- MgCdO2 (P4/mmm): DFT-HSE06 calculated band gap 1.9 eV
- Cr5NiTe8 (P2/m): MACE-MPA-0 (machine-learned potential) volume 24 Å³ per atom
- Fe$_6$CSi$_2$ (P$\bar{6}$2m, hexagonal), FM spin arrangement: DFT-PBEsol volume 10 Å³ per atom
- VRu$_2$TiN$_4$ (P3m1, trigonal): DFT-PBEsol (remark: doubtful: the average over energy may be far from the value at the Fermi level itself, and can even change the other way) density of states within about 0.2 eV of the Fermi level 0.460 states/eV per atom
- Cs2PbF2Br4 (C2/m): B3PW91 calculated band gap 2.7 eV
- Pb$_5$SO$_8$ (P2$_1$/c, monoclinic), +2% biaxial strain parallel to (001), zero out-of-plane strain: DFT-PBEsol lowest optical phonon at the zone centre (negative if imaginary) 23.15 cm⁻¹
- InHfTi$_2$N$_4$ (P2/m, monoclinic), +6.75% [001]/[010] shear strain: DFT-r2SCAN mean distance to the nearest neighbour 2.155 Å, shortest distance from N to its first shell of neighbours 2.129 Å, longest distance from N to its first shell of neighbours 2.306 Å
- C31H19N3 (Cc), at 1.5 GPa: HSE06+D3(BJ) calculated smallest direct gap 2.983 eV, hole mass (harmonic mean over directions) 2.484 m_e
- FeCo$_4$Pd (P6/mmm, hexagonal): EAM (force field) lowest optical phonon at the zone centre (negative if imaginary) -80.83 cm⁻¹
- RuNiAl$_2$ (P4/mmm, tetragonal): DFT-HSE06 (remark: doubtful: the reference from which the result counts may be unsound) formation energy -0.9 eV per atom
- HfNb$_3$In$_2$ (P1, triclinic), (001) in-plane biaxial strain of -2%: DFT-HSE06 calculated band gap 0.0 eV
- Zn$_3$Sn$_5$ (Pmmm, orthorhombic): DFT-r2SCAN (remark: doubtful) density of states within about 0.2 eV of the Fermi level 0.389 states/eV per atom
- Ba$_3$Pb$_5$O$_8$ (I4mm, tetragonal): DFT-PBEsol median energy of the optical transitions 4.797 eV
- FeCo$_2$Sn (P4/mmm, tetragonal), (001) in-plane biaxial strain of -0.8%: DFT-PBEsol density of states within about 0.2 eV of the Fermi level 0.947 states/eV per atom, mean Fermi velocity 2.376 10⁵ m/s, spin polarisation near the Fermi level -58.94 %, largest spin moment on one atom 2.751 μB, energy relative to the unstrained cell 0.372 meV/atom, mean in-plane stress, positive in tension -0.421 GPa
- Pt4Cu3AgPb8 (P-3m1): MACE-MPA-0 (machine-learned potential) shear modulus (Hill average) 18.59 GPa, Young's modulus (Hill average) 50.18 GPa, elastic constant C11 72.97 GPa, elastic constant C12 43.05 GPa, elastic constant C13 39.06 GPa, elastic constant C33 122.8 GPa
- HgZn2Cd2STe4 (P1): DFT-HSE06 lattice constant a 6.253 Å, lattice constant b 7.592 Å, lattice constant c 7.698 Å, density 5.997 g/cm³, mean distance to the nearest neighbour 2.582 Å
- Ge7S5Se2 (C2/m): DFT-r2SCAN formation energy -0.1 eV per atom
- rocksalt HfN (Fm$\bar{3}$m, cubic): MS2 calculated band gap 0.0 eV; vs measured: band gap 0 eV (a metal, no gap)
- ordered In$_{0.5}$Al$_{0.5}$Cl$_3$ (C2, monoclinic): PET-OMat-S+D3(BJ) (machine-learned potential) formation energy -1.6 eV per atom
- NbHf$_2$SiC$_4$ (P3m1, trigonal): N12 formation energy 0.0 eV per atom
- VHf$_2$SeS$_5$ (Cm, monoclinic), at 1 GPa: DFT-HSE06 largest spin moment on one atom 1.103 μB
- Ta$_2$VO$_6$ (P4$_2$/mnm, tetragonal), (001) in-plane biaxial strain of +2%: PBEsol+DMFT (remark: not the ground state) largest lasting moment of a d shell in the paramagnet 2.891 μB, largest instantaneous moment of a d shell 2.991 μB
- cubic PdSe$_2$: rVV10 formation energy -0.2 eV per atom
- orthorhombic perovskite BiInO$_3$ (Pna2$_1$, orthorhombic), (100) in-plane biaxial strain of +0.75%: DFT-PBEsol volume 14 Å³ per atom; vs measured: unstrained BiInO3 (Pna21): volume 13.99 Å³/atom (diffraction)